DFT results

TaNb3Co8Al4 (Pm-3m, no. 221); PBEsol+DMFT; theoretical E_gap 0.0 eV
SnS2, sheet, isotropic in-plane strain of -2.4%; HSE06@PBE; theoretical E_gap 2.4 eV
HfTi2Cr2N5 (R3m, no. 160), ordered R3m structure with 20% unlike-atom pairs; DFT (PBEsol); theoretical E_gap 0.0 eV
4H-ZnS, biaxial ε∥ = +1%, (11-20) plane; DFT-LDA; theoretical E_gap 1.7 eV [expt.: unstrained ZnS (4H, P63mc): band gap 3.85 eV]
VB3 (R-3m, no. 166), uniaxially strained by +1.6% along [1-100]; hybrid DFT (HSE06); theoretical E_gap 0.0 eV
Au3Ge (Pmmn, no. 59); hybrid DFT (HSE06); theoretical E_gap 0.0 eV
CaPdSb (P63/mmc, no. 194), using the SrPdSb cell parameters; DFT (PBEsol); theoretical E_gap 0.0 eV
NiCo2Cu2Al (Imm2, no. 44), using the IrCo2Cu2Al cell parameters; PBEsol+DMFT; theoretical E_gap 0.0 eV
Bi7O5F11 (C2, no. 5); hybrid DFT (HSE06); theoretical E_gap 5.2 eV [expt.: band gap 4.05 eV (UV-vis diffuse reflectance)]
BaSrPbF6 (Imm2, no. 44), uniaxially strained by -2% along [100]; GLLB-SC; theoretical E_gap 8.4 eV
C12O12Ru4S4 (I-43m, no. 217), under an applied pressure of 4.5 GPa; rVV10; theoretical E_gap 2.3 eV
KCaClBr2 (Cmcm, no. 63); PBE0; theoretical E_gap 6.7 eV
Cd2Ge3 (C2/m, no. 12); TM; theoretical E_gap 0.0 eV
V3TeSe5 (Cm, no. 8), using the Ta3TeSe5 cell parameters; r2SCAN+D3(BJ); theoretical E_gap 0.0 eV
TaCu6Al5 (Cmmm, no. 65), biaxial ε∥ = +2.4%, (001) plane; hybrid DFT (HSE06); theoretical E_gap 0.0 eV
CsNa2Bi (Fm-3m, no. 225), using the CsNa2Sb cell parameters; evGW0@r2SCAN; theoretical E_gap 1.3 eV